We ran PBEsol on Ca1 H1 Hg1 P1 in #186 and found that its effective mass of electrons is 0.31 m₀.
In experiments on SrO2 (I4/mmm), the volume is 13.76 Å³/atom (diffraction). We ran PBEsol on SrO2 in I4/mmm and found that its cell volume per atom is 14 Å^3/atom.
We ran SevenNet-l3i5 (machine-learned potential) on Fe7 Mn1 in #225 and found that its incompressibility is 113 GPa.
We ran HISS+SOC on RbAg2AuSe2 in C2/m and found that its computed band gap E_g is 2.6 eV.
When Pt5CuAl4 in P4/mmm is calculated with r2SCAN-L, the average DOS within approximately ±0.2 eV of the Fermi level is 0.260 states/eV per atom.
When YSi2 (P6/mmm) is measured, the volume is 17.53 Å³/atom (diffraction). When ThSi2-type YSi2 is calculated with GAM, the cell volume per atom is 17 Å^3/atom.
When C8H9N3O2Se2 in #2 (in the unit cell of C8H9N3O2S2) is calculated with r2SCAN+D3(BJ), the nearest-neighbor distance averaged over all atoms is 1.248 Å and the average distance from the Se site to the atoms in its nearest-neighbour shell is 1.791 Å.
When As2 Se5 Sn2 in #164 (strained +1.5% in shear between [1-100] and [0001]) is calculated with r2SCAN+D3(BJ), the total energy per atom referenced to zero strain is 0.407 meV atom⁻¹ and the shearing stress is 0.347 GPa.